Simulation summary

With r2SCAN, we obtain for Na2BaBe2F8 (space group R-3m) an enthalpy of formation of -3.55 eV per atom.
Calculations on B-tantalum pentoxide (space group C2/c) (biaxial ε_∥ = -2%, (100) plane) with r2SCAN yield an effective mass of electrons of 1.99 m0.
Calculations on Mg1 Pb3 Se4 (space group P-43m) with GW (G₀W₀@r²SCAN) yield a calculated bandgap energy of 1.46 eV.
Calculations on Mg1 Pd2 Zr1 (space group P6_3/mmc) with vdW-DF-cx yield an enthalpy of formation of -0.63 eV per atom.
With HSE06+D3, we obtain for C2 N2 Te1 (space group Cmce) a volume per atom of 22.9 Å³/atom.
With rVV10, we obtain for carbon disulfide (space group P4_2/mnm) (under 1 GPa) a volume per atom of 23.3 Å³/atom.
With rev-vdW-DF2, we obtain for 1T-PtSe2 (space group P-3m1) (-1% uniaxial strain along [11-20]) a volume per atom of 20.5 Å³/atom. As measured, unstrained PtSe2 (P-3m1) has a volume of 20.18 Å³/atom (diffraction).
With r²SCAN+D3(BJ), we obtain for C22H12S2 (space group P2_1) (under 4 GPa) (remark: doubtful) an effective mass of electrons of 1.50 m0.
Calculations on Co4 Nb5 W1 (space group P4/mmm) with r2SCAN yield a mean density of states in a window of roughly ±0.2 eV centred on E_F of 1.044 states/eV per atom.
Calculations on Bi1 Ni1 V1 (space group P6_3/mmc) with HISS (remark: not the ground state) yield a net spin moment of 1.01 μB/atom.
With PET-OMat-S (machine-learned potential), we obtain for Fe5 Pd1 Pt6 (space group Cmmm) a K_0 of 185 GPa.
With PBEsol, we obtain for Cr1 Ni6 Sb1 (space group P4/mmm) a net spin moment of 0.29 μB/atom.
Calculations on As3 Ce2 Ir4 Mn1 (space group P-4m2) with PBEsol (remark: not the ground state) yield a mean density of states in a window of roughly ±0.2 eV centred on E_F of 0.856 states/eV per atom, a spin polarisation in the vicinity of the Fermi level of 14.62 %, a G_H of 71.06 GPa, an E_Hill of 188.4 GPa, an elastic stiffness constant C11 of 260.0 GPa and an elastic stiffness constant C12 of 135.3 GPa.
Calculations on GaAlSb2 (space group Cm) with MACE-MPA-0 (machine-learned potential) yield an enthalpy of formation of 0.04 eV per atom.
With PET-OMAD-S (machine-learned potential), we obtain for SrO2 (space group I4/mmm) (at 9 GPa) a volume per atom of 12.5 Å³/atom. Experimentally, SrO2 (I4/mmm) at ambient pressure has a volume of 13.76 Å³/atom (diffraction).
Calculations on C14H16P2S6 (space group P-1) (at 4 GPa) with r²SCAN+rVV10+SOC yield a volume per atom of 9.7 Å³/atom.
With PET-OMat-S (machine-learned potential), we obtain for Ga4 Zr3 (space group Immm) (remark: without LO-TO splitting) a highest Γ-point phonon frequency of 297 cm^-1.
With r2SCAN, we obtain for Co1 Ge4 Pd3 Sr2 (space group P-4m2) a mean density of states in a window of roughly ±0.2 eV centred on E_F of 0.482 states/eV per atom, a spin polarisation in the vicinity of the Fermi level of -3.29 % and a largest atomic spin magnetic moment of 1.522 Bohr magnetons.
With PBEsol, we obtain for bilayer nickelate La326 a calculated bandgap energy of 0.00 eV.
Calculations on Fe5 Ni1 Pt4 (space group P4/mmm) (under uniaxial strain of +1.5% in the [001] direction, other dimensions fixed) with EAM (force field) yield a strain energy of 1.712 meV/atom and a uniaxial stress (tension positive) of 2.926 GPa.
With r²SCAN+D3(BJ), we obtain for HfZr3Se6Te2 (space group P3m1) (at 1.5 GPa) a calculated bandgap energy of 0.00 eV.
With PBEsol, we obtain for Cr5 Ge3 (space group I4/mcm) a volume per atom of 12.3 Å³/atom.
Calculations on Ge4 Ni1 Pd2 Pt1 (space group Pm) (uniaxially strained by +4.5% along [001]) with HSE06 yield a calculated bandgap energy of 0.00 eV.
With r2SCAN, we obtain for Ag5 V1 Zn4 (space group P4/mmm) a calculated bandgap energy of 0.00 eV.